NaLuO2 (R-3m, rhombohedral) by r2SCAN → cell volume per atom 13.1 Å3/atom
InAl2P3 (P3m1, trigonal), (0001) in-plane biaxial strain of -2.4% by PBEsol (remark: without LO-TO splitting) → ω_max(Γ) 448 cm-1
ZrCd3 (Pm-3m, cubic) by r2SCAN → density of states within about 0.2 eV of the Fermi energy 0.762 states/eV per atom, average Fermi velocity 4.197 10⁵ m/s
B1 ErSb, (111) in-plane biaxial strain of +2% by SevenNet-l3i5 (machine-learned potential) → strain energy per atom 5.218 meV/atom, average of the two in-plane principal stresses (tension taken as positive) 1.446 GPa
RuNi3Si4 (Pm) by MACE-MPA-0 (machine-learned potential) → frequency of the lowest Γ-point optical mode (negative values denote imaginary frequencies) 128.3 cm-1
Ni3Sn2Sb2 (Cm, monoclinic) by PBEsol → cell volume per atom 17.8 Å3/atom
PtPdAu2 (P2/m, monoclinic) by PBE → cell volume per atom 16.6 Å3/atom
nevskite (BiSe), (0001) in-plane biaxial strain of -0.8% by SevenNet-l3i5+D3(BJ) (machine-learned potential) → cell volume per atom 29.0 Å3/atom; vs measured: unstrained BiSe (Fm-3m): volume 26.87 Å³/atom (diffraction)
LuGaO3 (P63/mmc, hexagonal), uniaxial strain ε = -1.2% along [1-100] by MACE-MPA-0+D3(BJ) (machine-learned potential) → strain energy per atom 0.878 meV/atom, uniaxial tensile stress (negative in compression) -1.942 GPa
ScN (P63/mmc, hexagonal) by PBE0 → calculated smallest valence-to-conduction band gap at the same k-point 2.952 eV; vs measured: ScN (rock-salt, Fm-3m): smallest direct gap 2.1 eV
baddeleyite-type NbNO (P21/c), -3% uniaxial strain along [001] by PBE → calculated smallest valence-to-conduction band gap at the same k-point 1.640 eV; vs measured: NbNO (P21/c): band gap 2.1 eV (film)
AgMg2GaS4 (Pmn21, orthorhombic) by HSE06@PBE → calculated band gap E_g 3.42 eV
SnGe (P3m1) by LDA → cell volume per atom 22.4 Å3/atom
Li3Au (Fm-3m, cubic) by PW91 → density of states within about 0.2 eV of the Fermi energy 0.331 states/eV per atom, average Fermi velocity 7.255 10⁵ m/s, G_Hill 10.13 GPa, VRH-averaged elastic modulus E 27.68 GPa, elastic stiffness constant C11 36.65 GPa, elastic stiffness constant C12 33.45 GPa
Ba3HfTi2O9 (Pmm2, orthorhombic) by PBE → electron effective mass m* 0.82 m_0
LaSc2S4I (P4/mmm, tetragonal) by PET-MAD-S 1.6 (machine-learned potential) → G_Hill 8.29 GPa, VRH-averaged elastic modulus E 23.58 GPa, elastic stiffness constant C11 77.51 GPa, elastic stiffness constant C12 57.24 GPa, elastic stiffness constant C13 29.70 GPa, elastic stiffness constant C33 72.15 GPa
ordered AgAlSe0.5S1.5 (C2, monoclinic), (001) in-plane biaxial strain of -3% by PBEsol → cell volume per atom 20.9 Å3/atom
VTaC2 (P-6, hexagonal) by PBEsol → lattice parameter along the a axis 4.988 Å, lattice parameter c 5.829 Å, D_calc 10.15 g/cm³, mean nearest-neighbour distance 2.059 Å, shortest V–neighbor distance in the first coordination shell 2.016 Å, longest V bond length in the first coordination shell 2.091 Å
YNbCoAu (Amm2, orthorhombic), under an applied pressure of 12 GPa by r2SCAN → longest Co bond length in the first coordination shell 2.703 Å, volume change -8.110 %
ordered W0.5Mo0.5STe, 2D slab, isotropic in-plane strain of +4.8% by PET-OMAD-S (machine-learned potential) → strain energy per atom 49.46 meV/atom, mean in-plane 2D stress (positive = tensile) 4.843 N/m
hcp Ag (P63/mmc), -3.6% biaxial strain in the (0001) plane, other dimensions held by PET-OMAD-S (machine-learned potential) → strain energy per atom 43.10 meV/atom, average of the two in-plane principal stresses (tension taken as positive) -12.84 GPa
Fe4Co (R-3m, rhombohedral) by BLYP → net spin moment 2.35 μB/atom
L11 NiCu (R-3m, rhombohedral) by LDA → formation energy 0.01 eV per atom
Cs3AgS (P63/mmc, hexagonal) by SevenNet-l3i5 (machine-learned potential) (remark: doubtful: it relaxed to a cell whose proportions differ from the given one's by over 8%) → cell volume per atom 58.7 Å3/atom
AlZr2NbO8 (I-4), -3% uniaxial strain along [001] by r2SCAN (remark: doubtful) → hole effective mass (harmonic mean over directions) 1.308 m_0
Fe3CoNi3 (Imm2, orthorhombic) by PBEsol → density of states within about 0.2 eV of the Fermi energy 1.026 states/eV per atom, near-E_F spin polarization -59.77 %, maximum spin magnetic moment on a single atom 2.526 μB
IrNiGeSi (Pm, monoclinic) by PBEsol → calculated band gap E_g 0.00 eV
Mn3Pd20P6 (Fm-3m, cubic) by PBE → maximum spin magnetic moment on a single atom 4.270 μB
Ga2Al2AsSb3 (R3m), -0.75% uniaxial strain along [0001] by r2SCAN → calculated smallest valence-to-conduction band gap at the same k-point 0.698 eV
β-Co by PW91 → net spin moment 1.65 μB/atom; vs measured: saturation moment per atom 1.7 μB (fcc, approximate value)
ordered HgSe0.25Te0.75 (R-3m, rhombohedral) by PET-OMAD-S (machine-learned potential) (remark: without LO-TO splitting) → ω_max(Γ) 118 cm-1
ordered In0.5Al0.25Ga0.25N (P3m1, trigonal), +1.6% [11-20] uniaxial strain, lateral dimensions fixed by PBEsol → hole effective mass (harmonic mean over directions) 0.247 m_0, strain energy per atom 2.479 meV/atom, uniaxial tensile stress (negative in compression) 3.949 GPa